formula & space group & system & method & remark & result & measured \\
\hline
ordered GaAs$_{0.5}$Sb$_{0.5}$ & R3m, #160 & lattice fixed to that of In$_2$AsSb & DFT-LDA & doubtful & near-Fermi-level density of states (DOS, window half-width ≈ 0.2 eV) 0.066 states/eV per atom & - \\
CoNiSi4 & P4/mmm & +1% biaxial strain in the (001) plane & DFT (PBEsol) & - & near-Fermi-level density of states (DOS, window half-width ≈ 0.2 eV) 0.180 states/eV per atom; strain energy E$_s$ 1.577 meV atom⁻¹; ⟨σ$_∥$⟩ (tension positive) 2.077 GPa & - \\
CaLaRu$_2$O$_6$ & Fm-3m, #225 & - & DFT (PBE) & - & near-Fermi-level density of states (DOS, window half-width ≈ 0.2 eV) 0.553 states/eV per atom; spin polarization P close to the Fermi level -40.64 %; maximum local spin moment 1.024 μ_B & - \\
Ge$_2$VSbTe$_5$ & P3m1, #156 & - & rev-vdW-DF2 & - & near-Fermi-level density of states (DOS, window half-width ≈ 0.2 eV) 0.445 states/eV per atom; spin polarization P close to the Fermi level 90.54 %; maximum local spin moment 2.106 μ_B & - \\
Ni3Sn2Sb2 & Cm & +2% biaxial strain in the (001) plane & DFT (PBE) & - & near-Fermi-level density of states (DOS, window half-width ≈ 0.2 eV) 0.434 states/eV per atom & - \\
Co & Fm-3m, #225 & (110) biaxial strain, ε = +1% & DFT (PBEsol) & - & near-Fermi-level density of states (DOS, window half-width ≈ 0.2 eV) 1.181 states/eV per atom; average Fermi velocity 3.726 10⁵ m/s; spin polarization P close to the Fermi level -73.55 %; maximum local spin moment 1.751 μ_B & Co (cubic close-packed (fcc), nanocrystalline, Fm-3m): ordered moment = 1.8 μB (film, 21.6 nm, for Co, 300 K, SQUID magnetometry) \\
K2CuFeBr6 & P4/mmm & - & MS2 & - & near-Fermi-level density of states (DOS, window half-width ≈ 0.2 eV) 0.238 states/eV per atom; spin polarization P close to the Fermi level 27.52 %; maximum local spin moment 3.319 μ_B & - \\
Fe$_7$Mo & Im-3m, #229 & lattice fixed to that of Fe$_7$Co & LDA (VWN) & - & near-Fermi-level density of states (DOS, window half-width ≈ 0.2 eV) 0.782 states/eV per atom; spin polarization P close to the Fermi level 6.78 %; maximum local spin moment 2.247 μ_B & - \\
NbSSe & R3m, #160 & - & PBE+D3(BJ) & - & near-Fermi-level density of states (DOS, window half-width ≈ 0.2 eV) 0.885 states/eV per atom; average Fermi velocity 2.319 10⁵ m/s & - \\
IrCu$_3$ & I4/mmm, #139 & - & DFT-LDA & - & near-Fermi-level density of states (DOS, window half-width ≈ 0.2 eV) 0.803 states/eV per atom; average Fermi velocity 2.363 10⁵ m/s & - \\
ordered Ta$_{0.5}$Nb$_{0.5}$P & Pmm2, #25 & +2% uniaxial deformation along [010] & r2SCAN+rVV10 & doubtful & near-Fermi-level density of states (DOS, window half-width ≈ 0.2 eV) 0.093 states/eV per atom & - \\
Ba$_2$TiRuO$_6$ & P4/mmm, #123 & (100)-plane biaxial strain: +1.5%, cell clamped out of plane & DFT (PBE) & - & near-Fermi-level density of states (DOS, window half-width ≈ 0.2 eV) 0.392 states/eV per atom; spin polarization P close to the Fermi level 18.86 %; strain energy E$_s$ 6.062 meV atom⁻¹; ⟨σ$_∥$⟩ (tension positive) 5.070 GPa & - \\
CoTi & Pm-3m, #221 & - & r2SCAN meta-GGA & - & near-Fermi-level density of states (DOS, window half-width ≈ 0.2 eV) 0.596 states/eV per atom; average Fermi velocity 4.196 10⁵ m/s; shear modulus (VRH average) 88.92 GPa; isotropic Young's modulus in the Voigt–Reuss–Hill (VRH) scheme 225.2 GPa; elastic modulus C$_{11}$ 274.0 GPa; elastic modulus C$_{12}$ 104.2 GPa & shear modulus = 54 GPa, Young's modulus = 143 GPa, C11 = 203 GPa (rectangular parallelepiped resonance), C12 = 129 GPa (rectangular parallelepiped resonance) \\
ordered W$_{0.25}$Mo$_{0.75}$ & P2/m, #10 & (001) biaxial strain, ε = -1.5% & PW91 & - & near-Fermi-level density of states (DOS, window half-width ≈ 0.2 eV) 0.587 states/eV per atom & - \\
β-brass (CuZn) & - & - & DFT (PBEsol) & - & near-Fermi-level density of states (DOS, window half-width ≈ 0.2 eV) 0.245 states/eV per atom & - \\
CaCdSn & P-62m & - & DFT-LDA & - & near-Fermi-level density of states (DOS, window half-width ≈ 0.2 eV) 0.132 states/eV per atom & - \\
Ag$_7$In$_3$ & P3m1, #156 & (0001) biaxial strain, ε = -0.75% & r2SCAN+rVV10 & - & near-Fermi-level density of states (DOS, window half-width ≈ 0.2 eV) 0.311 states/eV per atom & - \\
SnGe$_2$ & C2/m, #12 & - & DFT-LDA & - & near-Fermi-level density of states (DOS, window half-width ≈ 0.2 eV) 0.060 states/eV per atom & - \\
Sr2HfRuO6 & P4/mmm & - & DFT (PBE) & - & near-Fermi-level density of states (DOS, window half-width ≈ 0.2 eV) 0.233 states/eV per atom; spin polarization P close to the Fermi level -71.77 %; maximum local spin moment 1.401 μ_B & - \\
MnPtGa$_2$ & Fm-3m, #225 & lattice fixed to that of MnCoGa$_2$ & DFT (PBEsol) & doubtful & near-Fermi-level density of states (DOS, window half-width ≈ 0.2 eV) 0.415 states/eV per atom & - \\
YAg & Cmcm, #63 & lattice fixed to that of CaAg & DFT (PBEsol) & - & near-Fermi-level density of states (DOS, window half-width ≈ 0.2 eV) 1.058 states/eV per atom; average Fermi velocity 3.113 10⁵ m/s & - \\
Co2Ag2AlBi & P3m1, No. 156 & - & DFT (PBE) & - & near-Fermi-level density of states (DOS, window half-width ≈ 0.2 eV) 1.168 states/eV per atom; spin polarization P close to the Fermi level -65.37 %; maximum local spin moment 1.416 μ_B & - \\
ordered Hf$_{0.5}$Ti$_{0.5}$C & C2/m, #12 & - & DFT (PBEsol) & - & near-Fermi-level density of states (DOS, window half-width ≈ 0.2 eV) 0.149 states/eV per atom & - \\
SnGe & F-43m & - & PBE+SOC & doubtful & near-Fermi-level density of states (DOS, window half-width ≈ 0.2 eV) 0.062 states/eV per atom & - \\
RuSi & Fm-3m, #225 & under 4.5 GPa pressure & DFT (PBEsol) & doubtful & near-Fermi-level density of states (DOS, window half-width ≈ 0.2 eV) 0.244 states/eV per atom; average Fermi velocity 3.293 10⁵ m/s & - \\
MnFe & P4/nmm, #129 & - & DFT (PBEsol) & - & near-Fermi-level density of states (DOS, window half-width ≈ 0.2 eV) 1.306 states/eV per atom; average Fermi velocity 2.000 10⁵ m/s; spin polarization P close to the Fermi level 47.84 %; maximum local spin moment 2.177 μ_B & - \\
Au6CSi2 & P-62m & at 4 GPa & PBE+D3 & - & near-Fermi-level density of states (DOS, window half-width ≈ 0.2 eV) 0.378 states/eV per atom & - \\
IrPtGeSi & Pm, #6 & (001) biaxial strain, ε = -1.5% & DFT (PBE) & - & near-Fermi-level density of states (DOS, window half-width ≈ 0.2 eV) 0.156 states/eV per atom; strain energy E$_s$ 7.026 meV atom⁻¹; ⟨σ$_∥$⟩ (tension positive) -4.789 GPa & - \\
ScBiTi2O6 & R3, No. 146 & - & DFT (PBE) & - & near-Fermi-level density of states (DOS, window half-width ≈ 0.2 eV) 0.535 states/eV per atom & - \\
PtNiTe$_2$ & R3m, #160 & (0001) biaxial strain, ε = +0.5% & PBE+D3(BJ) & - & near-Fermi-level density of states (DOS, window half-width ≈ 0.2 eV) 0.521 states/eV per atom; average Fermi velocity 6.977 10⁵ m/s; strain energy E$_s$ 0.528 meV atom⁻¹; ⟨σ$_∥$⟩ (tension positive) 0.779 GPa & - \\
hexagonal close-packed Ru & - & - & DFT-LDA & - & near-Fermi-level density of states (DOS, window half-width ≈ 0.2 eV) 0.791 states/eV per atom; average Fermi velocity 6.620 10⁵ m/s & - \\
Ti2PdZn & P4/mmm & +2% biaxial strain in the (001) plane, other dimensions held & DFT (PBE) & - & near-Fermi-level density of states (DOS, window half-width ≈ 0.2 eV) 1.168 states/eV per atom; average Fermi velocity 2.455 10⁵ m/s; strain energy E$_s$ 8.438 meV atom⁻¹; ⟨σ$_∥$⟩ (tension positive) 5.040 GPa & - \\